Task: estimate the r2SCAN+U and HSE06 result for FeMoF5 (space group No. 15) (remark: has imaginary modes).
Answer: clamped-ion dielectric permittivity ε(∞) 2.45, refractive index (RI) 1.57, Δn 0.028, normal-incidence reflectance below the band gap 0.049, optical polarizability 7.87 Å³ per formula unit and wavenumber of the highest-lying longitudinal polar phonon 675 1/cm

Task: estimate the HSE06 result for SrMgSn(PO4)2 (space group No. 2).
Answer: clamped-ion dielectric permittivity ε(∞) 2.82, refractive index (RI) 1.68, Δn 0.045, normal-incidence reflectance below the band gap 0.064 and optical polarizability 17.1 Å³ per formula unit

Task: estimate the HSE06 result for TlTmSe2 (space group No. 166).
Answer: clamped-ion dielectric permittivity ε(∞) 7.25, refractive index (RI) 2.69, Δn 0.162, normal-incidence reflectance below the band gap 0.210 and optical polarizability 17.9 Å³ per formula unit

Task: estimate the r2SCAN and r2SCAN+rVV10 result for Sr4GeSe5 (space group No. 79).
Answer: clamped-ion dielectric permittivity ε(∞) 5.78, refractive index (RI) 2.40, Δn 0.104, normal-incidence reflectance below the band gap 0.170, optical polarizability 42.9 Å³ per formula unit and wavenumber of the highest-lying longitudinal polar phonon 220 1/cm

Q: What does HSE06 give for Ag2NiMnO4 (space group No. 10)?
A: The clamped-ion dielectric permittivity ε(∞) is 7.03, the refractive index (RI) is 2.65, the Δn is 0.206, the normal-incidence reflectance below the band gap is 0.204 and the optical polarizability is 15.0 Å³ per formula unit.

Q: What does HSE06 give for Mg4FeO5 (space group No. 2)?
A: The clamped-ion dielectric permittivity ε(∞) is 3.29, the refractive index (RI) is 1.81, the Δn is 0.014, the normal-incidence reflectance below the band gap is 0.084 and the optical polarizability is 9.81 Å³ per formula unit.

Q: What does HSE06 give for ScAlCO (space group No. 166)?
A: The clamped-ion dielectric permittivity ε(∞) is 6.94, the refractive index (RI) is 2.63, the Δn is 0.281, the normal-incidence reflectance below the band gap is 0.202 and the optical polarizability is 7.36 Å³ per formula unit.

Task: estimate the r2SCAN+U and HSE06 result for CoRh2TiO6 (space group No. 146).
Answer: clamped-ion dielectric permittivity ε(∞) 7.02, ionic dielectric constant ε_ion 8.48, refractive index (RI) 2.65, Δn 0.002, normal-incidence reflectance below the band gap 0.204 and optical polarizability 16.6 Å³ per formula unit

Task: estimate the r2SCAN result for Sr3Sc2O6 (space group No. 139).
Answer: clamped-ion dielectric permittivity ε(∞) 3.74, ionic dielectric constant ε_ion 21.1, refractive index (RI) 1.93, Δn 0.009, normal-incidence reflectance below the band gap 0.101 and optical polarizability 18.8 Å³ per formula unit

Task: estimate the r2SCAN result for yavapaiite-type BaZr(PO4)2.
Answer: clamped-ion dielectric permittivity ε(∞) 2.89, ionic dielectric constant ε_ion 10.7, refractive index (RI) 1.70, Δn 0.029, normal-incidence reflectance below the band gap 0.067 and optical polarizability 16.6 Å³ per formula unit

Task: estimate the HSE06 result for Sr2BN2I (space group No. 11).
Answer: clamped-ion dielectric permittivity ε(∞) 3.46, refractive index (RI) 1.86, Δn 0.054, normal-incidence reflectance below the band gap 0.091 and optical polarizability 15.6 Å³ per formula unit

Task: estimate the r2SCAN and HSE06 result for strontium yttrium ruthenate (Sr2YRuO6) (space group No. 14).
Answer: clamped-ion dielectric permittivity ε(∞) 4.77, ionic dielectric constant ε_ion 16.8, refractive index (RI) 2.18, Δn 0.017, normal-incidence reflectance below the band gap 0.138 and optical polarizability 18.2 Å³ per formula unit

Task: estimate the HSE06 result for MnTiVSe2S2 (space group No. 8).
Answer: clamped-ion dielectric permittivity ε(∞) 11.7, refractive index (RI) 3.43, Δn 0.770, normal-incidence reflectance below the band gap 0.300 and optical polarizability 25.1 Å³ per formula unit

Task: estimate the r2SCAN and r2SCAN+rVV10 result for Ca3Sb2Te2S4 (space group R-3m).
Answer: clamped-ion dielectric permittivity ε(∞) 9.55, ionic dielectric constant ε_ion 27.3, refractive index (RI) 3.09, Δn 0.704, normal-incidence reflectance below the band gap 0.261 and optical polarizability 51.0 Å³ per formula unit

Task: estimate the r2SCAN result for CaInGaO4 (space group No. 63).
Answer: clamped-ion dielectric permittivity ε(∞) 3.69, ionic dielectric constant ε_ion 8.46, refractive index (RI) 1.92, Δn 0.125, normal-incidence reflectance below the band gap 0.100 and optical polarizability 10.9 Å³ per formula unit

Task: estimate the HSE06 result for Ba4FeTaO8 (space group Cmmm).
Answer: clamped-ion dielectric permittivity ε(∞) 4.19, refractive index (RI) 2.05, Δn 0.016, normal-incidence reflectance below the band gap 0.118 and optical polarizability 27.3 Å³ per formula unit

Measurements on CuBr (F-43m) find an electronic permittivity of 4.06 and a refractive index of 2.092 (zincblende, at 656 nm).
Q: What does HSE06 give for γ-CuBr (space group F-43m)?
A: The clamped-ion dielectric permittivity ε(∞) is 4.26, the refractive index (RI) is 2.06, the Δn is 0.000, the normal-incidence reflectance below the band gap is 0.120 and the optical polarizability is 5.62 Å³ per formula unit.

In experiments on MnSe (Fm-3m), the refractive index is 2.83 (long-wavelength limit, n infinity). In experiments on MnSe (α, Fm-3m), the electronic permittivity is 8 (between 0.1 and 1.0 eV, infrared reflectivity dispersion analysis).
Q: What does HSE06 give for manganese selenide (MnSe) (space group No. 186)?
A: The clamped-ion dielectric permittivity ε(∞) is 5.34, the refractive index (RI) is 2.31, the Δn is 0.028, the normal-incidence reflectance below the band gap is 0.157 and the optical polarizability is 7.06 Å³ per formula unit.

Task: estimate the r2SCAN+U and HSE06 result for AlVO3 (space group No. 62).
Answer: clamped-ion dielectric permittivity ε(∞) 4.60, refractive index (RI) 2.14, Δn 0.136, normal-incidence reflectance below the band gap 0.132, optical polarizability 5.78 Å³ per formula unit and wavenumber of the highest-lying longitudinal polar phonon 834 1/cm

Task: estimate the r2SCAN+rVV10 and HSE06 result for CrPSeS3 (space group No. 12).
Answer: clamped-ion dielectric permittivity ε(∞) 6.52, ionic dielectric constant ε_ion 1.79, refractive index (RI) 2.55, Δn 0.659, normal-incidence reflectance below the band gap 0.191 and optical polarizability 19.4 Å³ per formula unit

Task: estimate the HSE06 result for Au3AsS3 (space group No. 161).
Answer: clamped-ion dielectric permittivity ε(∞) 7.77, refractive index (RI) 2.79, Δn 0.068, normal-incidence reflectance below the band gap 0.223 and optical polarizability 25.7 Å³ per formula unit

Task: estimate the r2SCAN and r2SCAN+rVV10 result for Sr5Bi2Te2S6 (space group No. 164).
Answer: clamped-ion dielectric permittivity ε(∞) 7.28, ionic dielectric constant ε_ion 15.0, refractive index (RI) 2.70, Δn 0.499, normal-incidence reflectance below the band gap 0.211 and optical polarizability 70.0 Å³ per formula unit

Task: estimate the HSE06 result for Ba2AgInO4 (space group No. 123).
Answer: clamped-ion dielectric permittivity ε(∞) 4.10, refractive index (RI) 2.03, Δn 0.070, normal-incidence reflectance below the band gap 0.115 and optical polarizability 18.1 Å³ per formula unit

Q: What does r2SCAN+U and HSE06 give for Cs2KFeF6 (space group No. 225)?
A: The clamped-ion dielectric permittivity ε(∞) is 2.25, the ionic dielectric constant ε_ion is 4.99, the refractive index (RI) is 1.50, the Δn is 0.000, the normal-incidence reflectance below the band gap is 0.040 and the optical polarizability is 13.0 Å³ per formula unit.